Simulation summary

Task: estimate the RPBE result for an atomically thin sheet of VTe2 (on the lattice of MoTe2).
Answer: electron affinity 4.67 eV

Task: estimate the r2SCAN+rVV10 result for ZrSn2S3Se3 (space group Cm).
Answer: E_f -0.86 eV atom⁻¹

Q: What does DFT-PBEsol give for pyrochlore Cd2Ta2O7 (+3% biaxial strain in the (001) plane)?
A: The cell volume per atom is 13.2 Å³ per atom.
When unstrained Cd2Ta2O7 (Fd-3m) is measured, the volume is 12.71 Å³/atom (diffraction).

Task: estimate the GFN1-xTB (tight binding) result for In6P3As2Sb (space group P3m1, No. 156) (remark: without LO-TO splitting).
Answer: ω_max(Γ) 340 cm-1

Q: What does DFT (r2SCAN) give for Mg4PbP2Bi2 (space group P4/mmm, No. 123)?
A: The ρ_calc is 5.242 g/cm^3, the average distance from each atom to its closest neighbor is 2.699 Å, the lattice parameter along the a axis is 4.596 Å, the c-axis lattice parameter is 11.76 Å and the average distance from the Bi site to its first coordination shell is 3.072 Å.

Task: estimate the DFT (r2SCAN) result for Ti2CN (space group Pmmn, No. 59) (-0.8% uniaxial strain along [010]).
Answer: lattice parameter along the a axis 3.033 Å, length of lattice vector b 4.243 Å, c-axis lattice parameter 6.084 Å, ρ_calc 5.165 g/cm^3, average distance from each atom to its closest neighbor 2.119 Å and shortest N–neighbor distance in the first coordination shell 2.122 Å

Q: What does TPSS give for NiO (space group R-3m, No. 166)?
A: The net spin moment is 0.00 μ_B/atom.

Q: What does DFT-PBEsol give for CoPt2RuSi4 (space group Pm, No. 6) (at 1.5 GPa)?
A: The DOS within ~0.2 eV of EF is 0.290 states/eV per atom and the maximum local spin moment is 0.086 μ_B.

Q: What does DFT-PBEsol give for gamma-Li3VO4 (+1.5% uniaxial strain along [001])?
A: The calculated lowest direct bandgap is 3.902 eV.
As measured, unstrained Li3VO4 (Pmn21) has an optical gap of 3.87 eV (single crystal, UV-visible transmission edge).

Q: What does PET-OMat-S (machine-learned potential) give for HfV2C2Si (space group P3m1) (-1.2% biaxial strain in the (0001) plane)?
A: The E_strain is 3.206 meV atom⁻¹ and the half-trace of the in-plane stress tensor (compression negative) is -3.498 GPa.

Q: What does PBE+D3(BJ) give for ordered In0.875Al0.125N (space group P-42m, No. 111)?
A: The cell volume per atom is 15.2 Å³ per atom.

Task: estimate the DFT-PBE result for Co2Cu (space group I4/mcm).
Answer: E_f 0.39 eV atom⁻¹

Q: What does DFT (LDA) give for BaSrCoNiO5 (space group Pmmm, No. 47) (at 4 GPa)?
A: The calculated Eg is 0.00 eV.

Q: What does DFT-PBE give for NbTiAlC (space group P-3m1, No. 164)?
A: The DOS within ~0.4 eV of EF is 0.343 states/eV per atom.

Task: estimate the PBE+D3(BJ) result for WTe2 (space group Pmn21) (+2.25% shear strain between [010] and [100]).
Answer: average distance from each atom to its closest neighbor 2.741 Å, shortest Te–neighbor distance in the first coordination shell 2.710 Å and distance from Te to its farthest first-shell neighbor 2.821 Å

Task: estimate the optB88-vdW result for AuAgSn8 (space group C222, No. 21).
Answer: cell volume per atom 26.5 Å³ per atom